TaWAs2 (Imm2, no. 44) by DFT (PBEsol) -> volume per atom 16.5 Å^3/atom
BaSrPdAg (Amm2, no. 38), (001) biaxial strain, ε∥ = +2%, ε⊥ = 0 by r2SCAN meta-GGA -> average DOS within approximately ±0.2 eV of the Fermi level 0.506 states/eV per atom, ⟨vF⟩ 4.978 10⁵ m/s, strain energy 5.511 meV atom⁻¹, average in-plane stress (σxx + σyy)/2 (tensile > 0) 1.345 GPa
Ti6In2N (P-3m1, no. 164) by PET-OMat-S (machine-learned potential) -> E_form -0.59 eV atom⁻¹
VIn3O4Cl4 (Fmm2, no. 42) by rVV10 -> bulk modulus B0 39 GPa
Ta6O (C2/m, no. 12), biaxially strained by +2.4% in the (001) plane by r2SCAN meta-GGA (remark: without LO-TO splitting) -> ω_max(Γ) 635 1/cm
KScTe2 (P63/mmc) by BEEF-vdW -> mh* (harmonic average over directions) 0.354 m₀, VRH shear modulus G 17.42 GPa, Hill-averaged Young's modulus 43.69 GPa, elastic constant C11 53.72 GPa, elastic constant C12 18.60 GPa
V6AlZn (Amm2, no. 38) by DFT (PBEsol) -> volume per atom 13.2 Å^3/atom
rutile GeO2 (P42/mnm) by SOGGA11 -> lowest optical phonon frequency at Γ (imaginary shown as negative) 160.7 1/cm, mean clamped-ion dielectric constant 4.120, isotropically averaged refractive index n(λ → ∞) 2.030, birefringence n∥ − n⊥ relative to the optic axis 0.068; vs observed: electronic permittivity = 4.1 (in the basal plane), refractive index = 2.016 (crystalline, 6-coordinated Ge, at 589 nm, mean over crystal directions if anisotropic); GeO2 (hexagonal, P3121): size of the birefringence = 0.04
AgLuZn (P-62m, no. 189) by r2SCAN meta-GGA (remark: doubtful) -> average DOS within approximately ±0.2 eV of the Fermi level 0.553 states/eV per atom
LiIn3Sb2Te2 (P-4m2, no. 115) by DFT (PBEsol) -> VRH shear modulus G 14.66 GPa, Hill-averaged Young's modulus 38.26 GPa, elastic constant C11 63.37 GPa, elastic constant C12 15.97 GPa, elastic constant C13 24.98 GPa
KNaCdS2 (I-4m2, no. 119) by DFT-LDA -> volume per atom 23.1 Å^3/atom
AlW2Mo5 (I4/mmm, no. 139) by PET-OMat-S (machine-learned potential) -> lowest optical phonon frequency at Γ (imaginary shown as negative) 131.1 1/cm
copper(I) tetracyanoborate (CuBC4N4) (P-43m, no. 215), -4.5% axial strain in the [001] direction by evGW0@PBEsol -> computed lowest direct bandgap 5.856 eV
ordered Hg0.5Zn0.5Se0.5S0.5 (Cc, no. 9), +2.4% axial strain in the [010] direction by HSE06 hybrid DFT (remark: without LO-TO splitting) -> ω_max(Γ) 296 1/cm
Nb5Pd (Cmmm), +2% biaxial strain in the (010) plane by DFT-LDA -> average DOS within approximately ±0.2 eV of the Fermi level 0.899 states/eV per atom
Si4GeSn3 (Pmm2) by r2SCAN meta-GGA (remark: doubtful: the gap is so narrow that the bands may be crossed or inverted) -> computed VBM–CBM gap 0.05 eV